Computed values

Crystal  Space group  System  Functional  Remark  Top optical phonon [cm-1]  lab value
B2 AlSc  -  -  PBEsol  without LO-TO splitting  290  -
1T-TaS$_{2}$  P$\bar{3}$m1  4 GPa  PBE+D3(BJ)  without LO-TO splitting  394  TaS2 (2H, P63/mmc) at ambient pressure: highest zone-centre phonon = 404 cm⁻¹ (single crystal, 300 K, Raman spectroscopy)